First-principles data

## In8P5As3 [Pm, no. 6]
DFT (PBE) results
E_f: -0.22 eV per atom

## NbZrHfN3 [Imm2, no. 44]
revPBE results
density of states N(E) averaged over approximately EF ± 0.2 eV: 0.332 states/eV per atom

## face-centered cubic gold, at 16 gigapascals
DFT (r2SCAN) results
average volume per atom: 16.4 Å³/atom
expt.: Au (Fm-3m) at ambient pressure: volume = 16.88 Å³/atom (293 K, diffraction)

## SnSi2Ge3 [Imm2, no. 44]
hybrid DFT (HSE06) results
theoretical smallest valence-to-conduction band gap at the same k-point: 1.214 eV

## cadmium diiodide (CdI2), ultrathin sheet, biaxially strained in plane by -1.5%
DFT (PBEsol) results
remark: without LO-TO splitting
highest optical phonon frequency at Γ: 152 cm⁻¹

## In2PBr, sheet, -1.2% biaxial strain in its plane
PBE+D3(BJ) results
CBM depth below vacuum: 5.18 eV

## MnCoB2 [Pmn21], +2.4% uniaxial strain along [001]
WC results
density of states N(E) averaged over approximately EF ± 0.2 eV: 0.487 states/eV per atom
spin polarization P close to the Fermi level: -51.22 %
maximum spin magnetic moment on a single atom: 1.776 μ_B

## lithium metaniobate (LiNbO3) [Pm-3m, no. 221]
GW (G0W0 from PBE) results
theoretical band gap Eg: 2.71 eV
expt.: LiNbO3 (R3c): band gap = 3.97 eV (optical absorption edge)

## GaAl2P3 [I-4m2], -2% biaxial strain in the (100) plane
PBE0@PBE results
theoretical band gap Eg: 2.61 eV

## AlInSb2 [P-4m2, no. 115], uniaxial strain ∥ [001]: +0.8%
PET-MAD-S 1.6+D3(BJ) (machine-learned potential) results
remark: without LO-TO splitting
highest optical phonon frequency at Γ: 313 cm⁻¹

## NiIrCo [P3m1]
DFT (PBEsol) results
remark: doubtful
net magnetization: 0.00 Bohr magnetons per atom

## Ni3PdGe4 [Pm, no. 6], uniaxial strain ∥ [001]: -1.5%
DFT (PBEsol) results
longest Pd bond length in the first coordination shell: 2.831 Å
mean transverse normal strain: 0.496 %

## Zn2MgO3 [P3m1, no. 156], +2.25% (0001) biaxial strain
DFT (LDA) results
energy relative to the unstrained structure: 6.640 meV atom⁻¹
average of the two in-plane principal stresses (tension taken as positive): 3.849 GPa

## BST 50/50 (BaSrTi2O6) [Imm2, no. 44], -0.75% (001) biaxial strain
DFT (PBEsol) results
energy relative to the unstrained structure: 1.679 meV atom⁻¹
average of the two in-plane principal stresses (tension taken as positive): -2.913 GPa

## Ni8GeSi7 [Pm], -2% biaxial strain in the (100) plane
DFT (PBEsol) results
theoretical band gap Eg: 0.00 eV

## A-type Lu2O3 [P-3m1], +0.75% biaxial strain in the (0001) plane
PET-OMat-S (machine-learned potential) results
energy relative to the unstrained structure: 1.360 meV atom⁻¹
average of the two in-plane principal stresses (tension taken as positive): 2.223 GPa